monoclinic CdGa2Se2Te2 [C2, #5] by r2SCAN+D3(BJ) => static relative permittivity 10.7
hexagonal TaZrCN [P63mc, #186] by PBEsol => bulk resistivity at room temperature 27.5 μΩ·cm
delafossite silver aluminate [R-3m, #166], +0.8% biaxial strain in the (10-10) plane by r2SCAN (remark: without LO-TO splitting) => maximum zone-center phonon frequency (no LO-TO splitting) 697 cm-1; vs experimental value: unstrained AgAlO2 (3-layer polytype, R-3m): highest zone-centre phonon = 711 cm⁻¹ (powder, Raman)
rocksalt aluminum nitride, -3.6% biaxial strain in the (001) plane by AM05 => total energy per atom referenced to zero strain 39.27 meV/atom, average in-plane stress (tensile positive) -22.77 GPa
trigonal Zr2N2S [P-3m1, #164] by r2SCAN (remark: doubtful: two programs disagree under PBEsol) => volume 14.6 Å³ per atom; vs experimental value: volume = 14.43 Å³/atom (diffraction)
RbBrCl2 [R-3m] by HISS => volume 31.2 Å³ per atom
monoclinic AlIn2GaO4F4 [Cm, #8] by HSE06 => volume 13.4 Å³ per atom
As3PTe6 [Pm] by rSCAN (remark: doubtful: it includes the strain energy of another functional's geometry) => E_form 0.07 eV atom⁻¹